First-principles data

PBEsol predicts that Bi2Ge2S7 in C2/m has a heat of formation of -0.18 eV per atom. PET-OMAD-S (machine-learned potential) gives Ga2Ca2O5 in Ima2 (-2.4% uniaxial strain along [010]) a V/N of 11.9 Å³ per atom. TM gives PtZrTiS6 in P3m1 (at 3 GPa) a density of states within about 0.2 eV of the Fermi energy of 0.121 states/eV per atom. Experiment gives unstrained TaKO3 (Pm-3m) a volume of 12.69 Å³/atom (298 K, diffraction). MACE-MPA-0 (machine-learned potential) predicts that cubic TaKO3 (+2% biaxial strain in the (110) plane) has a V/N of 13.5 Å³ per atom.